{"compound": "trigonal InLaPt2Al2", "space_group": "P-3m1, #164", "method": "SevenNet-l3i5 (machine-learned potential)", "G_VRH [GPa]": 23.96, "polycrystalline Young's modulus (Hill) [GPa]": 66.55, "elastic stiffness constant C11 [GPa]": 158.9, "elastic stiffness constant C12 [GPa]": 104.2, "elastic stiffness constant C13 [GPa]": 76.43, "elastic stiffness constant C33 [GPa]": 106.3}
{"compound": "half-Heusler LiZnP", "system": "under an applied pressure of 12 GPa", "method": "LDA", "atomic volume [Å³/atom]": 12.9, "expt.": "LiZnP (F-43m) at ambient pressure: volume = 16.08 Å³/atom (diffraction)"}
{"compound": "Ti3In2", "space_group": "R-3m", "method": "GGA-PBEsol", "atomic volume [Å³/atom]": 18.3}
{"compound": "trigonal SrCa2O3", "space_group": "P-3m1, #164", "method": "PET-OMat-S+D3(BJ) (machine-learned potential)", "atomic volume [Å³/atom]": 14.8}
{"compound": "hexagonal RbKNaSb", "space_group": "P63mc, #186", "method": "BLYP", "elastic-constant Debye temperature T_D [K]": 154.6}
{"compound": "triclinic MgAl2SeSTe2", "space_group": "P1, #1", "method": "MACE-MPA-0 (machine-learned potential)", "remark": "without LO-TO splitting", "highest optical phonon frequency at Γ [cm-1]": 378}
{"compound": "tetragonal Ba3AlO5", "space_group": "I4/mcm, #140", "method": "HISS", "DOS near E_F (about ±0.4 eV) [states/eV per atom]": 0.531}
{"compound": "Mg6LaTi", "space_group": "P4/mmm", "method": "HSE06", "remark": "not the ground state", "DOS near E_F (about ±0.2 eV) [states/eV per atom]": 0.373, "DOS spin polarization near E_F [%]": 4.18, "maximum atom-resolved spin moment [μB]": 1.621}
{"compound": "Pt3In4", "space_group": "Cmmm", "method": "GGA-PBEsol", "atomic volume [Å³/atom]": 19.1}
{"compound": "tetragonal Li2TlGaTe4", "space_group": "I-4, #82", "method": "HSE06", "calculated smallest valence-to-conduction band gap at the same k-point [eV]": 1.750, "directionally averaged hole effective mass (harmonic mean) [m_e]": 0.419}
{"compound": "Zr2TiV3O2", "space_group": "Imm2", "method": "PBEsol+DMFT", "maximum PM-phase persistent d-shell moment [μB]": 0.457, "highest instantaneous on-site magnetic moment of the d electrons [μB]": 1.940, "quasiparticle mass renormalization": 1.370}
{"compound": "SrCaAgSb", "space_group": "F-43m", "method": "HSE06", "atomic volume [Å³/atom]": 29.4}
{"compound": "tetragonal Ag2CdZrTe4", "space_group": "I-42m, #121", "method": "TM", "heat of formation [eV/atom]": -0.23}
{"compound": "CsCl-type ZrZn", "method": "r2SCAN+SOC", "DOS near E_F (about ±0.2 eV) [states/eV per atom]": 0.233}
{"compound": "rhombohedral BaCu2Al", "space_group": "R-3m, #166", "system": "+1.5% [0001] uniaxial strain", "method": "HSE06", "lowest optical phonon frequency at Γ (imaginary shown as negative) [cm-1]": 50.77}
{"compound": "monoclinic La3H2FCl6", "space_group": "Cm, #8", "method": "BLYP+D3", "atomic volume [Å³/atom]": 23.2}